Simulation summary

Crystal & Symmetry & System & Functional & Remark & Result & measured \\
\hline
CoCu(11-20) surface & P-6m2 & 7.4 Å film & GGA-PBE & doubtful: it includes the strain energy of another functional's geometry & γ_surf 2.37 J m⁻² & - \\
anti-CdCl2-type Cs2O(11-20) surface & - & 4.1 Å film & DFT-LDA & doubtful: it includes the strain energy of another functional's geometry & γ_surf 0.20 J m⁻² & - \\
MnP-type PdSi(001) surface & - & 12.2 Å film & GGA-PBEsol & - & γ_surf 1.80 J m⁻² & - \\
A15 Nb3Al & Pm-3n & Zr substituting for Nb, 16.7% Zr & GGA-PBEsol & doubtful: the average over energy may be far from the value at the Fermi level itself, and can even change the other way & density of electronic states g(E) within roughly 0.4 eV on either side of the Fermi level 1.276 states/eV per atom & - \\
Fe2PBr & P4mm & two-dimensional crystal, 3 layers & DFT-LDA & - & net magnetic moment μ 1.12 μ_B/atom & - \\
ordered Sn0.5Si1.5GeC & P3m1 & tin-site indium (InSn), 1 in 4 & DFT-LDA & - & density of electronic states g(E) within roughly 0.4 eV on either side of the Fermi level 0.114 states/eV per atom & - \\
Zr3WRu2Si3(010) surface & Amm2 & 5.9 Å film & GGA-PBE & - & density of electronic states g(E) within roughly 0.2 eV on either side of the Fermi level 0.954 states/eV per atom & - \\
CdI2-type HfSe2 & - & two-dimensional crystal, 1 layer & MS2 & - & computed VBM–CBM gap 0.68 eV & bulk HfSe2 (P-3m1): band gap 1.1 eV \\
Rh3AgCu4 & P3m1 & - & GGA-PBEsol & - & density of electronic states g(E) within roughly 0.4 eV on either side of the Fermi level 0.872 states/eV per atom; spin polarization near EF -2.46 % & - \\
ordered Hf0.5Zr0.5Cl4 & P1 & chlorine-site tellurium (TeCl) (site 4 of 4), 1 in 24 & PBE+D3(BJ) & - & net spin magnetic moment per cell 1 Bohr magnetons; maximum site-projected spin moment 0.438 Bohr magnetons & - \\
SnSi4CGe4 & Cm & neutral Ge vacancy (site 4 of 4), 30-atom cell, from the pure elements & r2SCAN+rVV10 & doubtful: it includes the strain energy of another functional's geometry & formation energy E_f 2.18 eV & - \\
C54 TiGe2 & Fddd & (001) surface, 13.1 Å film & optB88-vdW & doubtful: it includes the strain energy of another functional's geometry & γ_surf 1.54 J m⁻² & - \\